Simulation summary

compound  symmetry  system  functional  remark  result  experimental value
MgCd₅ZnTe₇  R3m, no. 160  -  MACE-MPA-0 (machine-learned potential)  -  lowest zone-centre optic mode frequency (negative when imaginary) 15.72 cm^-1  -
Li₂BaSnO₄  I4̄2m, no. 121  -  LDA  doubtful: it includes the strain energy of another functional's geometry  ΔHf -2.29 eV atom⁻¹  -
LaAuSn  P6₃mc, no. 186  under biaxial strain of -1% in the (0001) plane  vdW-DF  -  energy relative to the unstrained structure 2.353 meV atom⁻¹; ⟨σ∥⟩ (tension positive) -1.168 GPa  -
KSrRhF6  P312  +1.5% biaxial strain in the (11-20) plane  r²SCAN  -  unit-cell parameter a 5.883 Å; unit-cell parameter c 5.121 Å; D_calc 3.781 g cm⁻³; nearest-neighbor distance averaged over all atoms 2.106 Å; distance from potassium to the closest atom in its first coordination shell 2.509 Å; distance from K to its farthest first-shell neighbor 2.520 Å  -
CaCu₂Si  R3̄m, no. 166  -  r2SCAN+SOC  -  volume per atom 17.8 Å³/atom  -
B19 VPt  -  [010] axis strained uniaxially by +1.6%  MEAM (force field)  -  volume per atom 14.2 Å³/atom  unstrained VPt (P4/mmm): volume 14.08 Å³/atom (diffraction)
Ga₃B₂As₅  I4̄m2, no. 119  lattice fixed to that of Al₃B₂As₅  BLYP  -  theoretical minimum direct band gap 0.380 eV  -
TaMo₅  Cmmm, no. 65  -  PET-OMat-S (machine-learned potential)  without LO-TO splitting  highest optical phonon frequency at Γ 257 cm^-1  -